DFT results

Q: What does HSE give for Sc2SbBi in P6_3/mmc (2 GPa)?
A: The average DOS within approximately ±0.2 eV of the Fermi level is 0.145 states/eV per atom.

Task: estimate the r²SCANh+SOC result for In2Ga2AlAs5 in I-4m2 (+1.6% biaxial strain in the (001) plane).
Answer: computed band gap Eg 1.08 eV

Task: estimate the r²SCAN+D3(BJ) result for GaAl4P4N in P1 (remark: doubtful).
Answer: conduction-band effective mass 0.32 m₀

Q: What does HISS give for Fr2MoOBr5 in I4mm?
A: The C33 is 14.62 GPa, the C44 is 5.82 GPa, the maximum local spin moment is 0.492 μ_B, the Poisson's ratio (Hill) is 0.266, the longitudinal wave speed cL in a polycrystal is 1.746 km/s and the transverse acoustic velocity vT in polycrystalline form is 0.986 km/s.

Q: What does HSE12 give for In3Ga3AlAs7 in R3m?
A: The computed band gap Eg is 0.98 eV.

Task: estimate the DFT-LDA result for delafossite PdCoO2 in R-3m (at 5 GPa).
Answer: V/N 9.6 Å3/atom

Task: estimate the MACE-MPA-0 (machine-learned potential) result for Ti2V2Au in I4/mmm.
Answer: C44 26.78 GPa, Poisson's ratio (Hill) 0.376, longitudinal wave speed cL in a polycrystal 4.327 km/s, transverse acoustic velocity vT in polycrystalline form 1.927 km/s and Debye temperature from elastic constants 259.5 K

Q: What does GGA-PBEsol give for breithauptite (NiSb)?
A: The V/N is 16.8 Å3/atom.
In the lab, it shows a volume of 17.28 Å³/atom (diffraction).

Q: What does sX-LDA give for rucklidgeite (PbBi2Te4) in R-3m?
A: The computed Eg^dir is 0.781 eV.

Task: estimate the HSE result for B3As2Sb in P-4m2.
Answer: computed Eg^dir 1.275 eV

Task: estimate the r²SCAN result for Ca4Pd4MgZn in C2/m.
Answer: minimum optical phonon frequency ω_min at the Γ point (imaginary modes negative) 74.84 cm⁻¹

Q: What does HISS give for Mo4Se3 in R-3m?
A: The computed band gap Eg is 0.00 eV.

Q: What does HISS+SOC give for Ba3CaMg2 in P4/mmm?
A: The average DOS within approximately ±0.2 eV of the Fermi level is 0.957 states/eV per atom.

Q: What does GGA-PBEsol give for Na2LaBiSe4 in P2/m (remark: doubtful)?
A: The conduction-band effective mass is 0.25 m₀.

Q: What does r²SCAN give for In3AlN4 in Pm (remark: without LO-TO splitting)?
A: The ω_max(Γ) is 675 cm⁻¹.

Task: estimate the optB88-vdW result for tetragonal GeP in I4mm.
Answer: average DOS within approximately ±0.2 eV of the Fermi level 0.231 states/eV per atom, average band velocity magnitude at EF 13.69 10⁵ m/s, intraband plasma frequency ωp (isotropic average) 7.769 eV, ab-plane unscreened plasma frequency 9.308 eV, ħω_p,c 2.794 eV and directionally averaged resistivity–mean free path product 11.54 10⁻¹⁶ Ω m²

Q: What does DD-r²SCANH give for zinc-blende BeS in F-43m ((111) biaxial strain, ε = -2%)?
A: The computed band gap Eg is 4.51 eV.
Experimentally, unstrained BeS (F-43m) has a band gap of 5.5 eV.

Task: estimate the r²SCAN result for B-V2O5 in C2/c (remark: without LO-TO splitting).
Answer: ω_max(Γ) 966 cm⁻¹
When V2O5 (Pmmn) is measured, the highest zone-centre phonon is 992 cm⁻¹ (Raman spectroscopy).

Task: estimate the GGA-PBEsol result for Cs2CuAuI6 in I4/mmm (remark: doubtful: two programs disagree under PBEsol).
Answer: conduction-band effective mass 0.34 m₀

Task: estimate the HSE result for MoCo2 in Fd-3m.
Answer: E_f 0.09 eV atom⁻¹

Task: estimate the GGA-PBEsol result for Sr4ZnCuO6 in C2/m (remark: without LO-TO splitting).
Answer: ω_max(Γ) 543 cm⁻¹

Q: What does GGA-PBEsol give for Mg2BN2Cl in C2/c?
A: The computed band gap Eg is 3.39 eV.

Task: estimate the r²SCAN result for C3Si7 in I-4m2.
Answer: mass density 2.625 g/cm3, average nearest-neighbor distance 2.090 Å, lattice parameter along the a axis 3.419 Å, lattice parameter c 25.18 Å and average of the 4 shortest interatomic distances from the C site 1.920 Å

Task: estimate the HSE result for NaHS in I4/m ((001) biaxial strain, ε = -1.2%).
Answer: computed Eg^dir 3.939 eV